Calculations on Ta2Co2Ir3Rh in Fmmm with HSE06 yield a formation energy of -0.49 eV/atom. With r2SCAN, we obtain for lanthanum tantalum nickel germanide (LaTaNi₂Ge₂) in P-3m1 a formation energy of -0.63 eV/atom. With PBEsol, we obtain for ordered In₀.₂₅Ga₀.₇₅P₀.₂₅Sb₀.₇₅ in Pmm2 a formation energy of -0.11 eV/atom. With GAM, we obtain for Cu₂HgSiSe₂S₂ in Fmm2 a formation energy of -0.22 eV/atom. Calculations on Cu2CdPbSTe3 in Cm with AM05 (remark: doubtful: it includes the strain energy of another functional's geometry) yield a formation energy of -0.15 eV/atom. Calculations on MgCaO2 in Pmmn with r2SCAN+rVV10 (remark: doubtful: it includes the strain energy of another functional's geometry) yield a formation energy of -3.10 eV/atom. Calculations on barium rhodium cobalt phosphide (BaRhCoP₂) in I-4m2 with MS-PBEl yield a formation energy of -0.84 eV/atom. Calculations on ZnZr₃Ti₂ intermetallic in P4/mmm with HSE06 yield a formation energy of -0.02 eV/atom. Calculations on MgYPt₂Al₂ intermetallic in P-3m1 with PBEsol yield a formation energy of -0.96 eV/atom. Calculations on Li₂PbGeS₄ in I-42m with rev-vdW-DF2 yield a formation energy of -0.96 eV/atom. With HSE06, we obtain for VPd in Pmma (remark: doubtful: it includes the strain energy of another functional's geometry) a formation energy of -0.17 eV/atom. Calculations on Al₄SnAs₂Se in I-42m with HSE06 yield a formation energy of -0.45 eV/atom. Calculations on MoNi₂Al intermetallic in P4/mmm with RPA@r2SCAN yield a formation energy of -0.26 eV/atom. Calculations on zirconium silicide (ZrSi) in F-43m with PET-OMAD-S (machine-learned potential) yield a formation energy of 0.47 eV/atom. Experimentally, ZrSi (phase not stated) has a formation enthalpy of -155 kJ/mol (298 K). With r2SCAN, we obtain for ordered LaSb₀.₂P₀.₈ in Immm a formation energy of -1.73 eV/atom. With r2SCAN, we obtain for Hf₂ZrZn₃Al₆ intermetallic in C2/m a formation energy of -0.46 eV/atom. With r2SCAN+D3(BJ), we obtain for AlClI2 in P1 a formation energy of -1.23 eV/atom. Calculations on In3Au4Sn in Im-3m with PBEsol yield a formation energy of -0.08 eV/atom. With MACE-MPA-0 (machine-learned potential), we obtain for NiRu3 in C2/m a formation energy of 0.14 eV/atom. With r2SCAN+rVV10, we obtain for tungsten titanium molybdenum telluride (WTiMo₂Te₈) in Pmm2 a formation energy of -0.32 eV/atom. Calculations on calcium silver antimonide (CaAgSb) in P6₃mc with LDA yield a formation energy of -0.77 eV/atom. Calculations on Al2Ga2GeAs2Se in C2 with PBEsol yield a formation energy of -0.33 eV/atom. With PET-OMAD-S (machine-learned potential), we obtain for antifluorite Li₂S a formation energy of -1.36 eV/atom. Measurements on Li2S (Fm-3m) find a formation enthalpy of -441.4 kJ/mol (298 K). With rVV10, we obtain for Cu₂HgGeS₃Te in Cm (remark: doubtful: it includes the strain energy of another functional's geometry) a formation energy of -0.26 eV/atom. With r2SCAN+rVV10, we obtain for nickel germanide (Ni₂Ge) in Pmmn a formation energy of -0.24 eV/atom. As measured, Ni2Ge (Pnma) has a formation enthalpy of -110.1 kJ/mol. With SOGGA, we obtain for potassium rubidium copper oxide (KRb₂CuO₂) in I4/mmm a formation energy of -0.95 eV/atom. Calculations on ordered Ta₀.₅Nb₁.₅CSb in P3m1 with mBEEF yield a formation energy of -0.43 eV/atom. Calculations on zinc aluminum sulfide (ZnAl₂S₄) in P-42m with PBEsol yield a formation energy of -1.02 eV/atom. With PBEsol, we obtain for MgLaIr2Ge2 in P-3m1 a formation energy of -0.68 eV/atom. Calculations on stannite Ag₂CdSnS₄ with HSE06 yield a formation energy of -0.44 eV/atom. As measured, Ag2CdSnS4 (phase not stated) has a formation enthalpy of -383.3 kJ/mol (298 K). Calculations on Lu2ZnTiO6 in R-3 with SevenNet-0 (machine-learned potential) yield a formation energy of -2.98 eV/atom. With r2SCAN+D3(BJ), we obtain for Bi₃AsS₂Se₄ in Cm a formation energy of -0.37 eV/atom.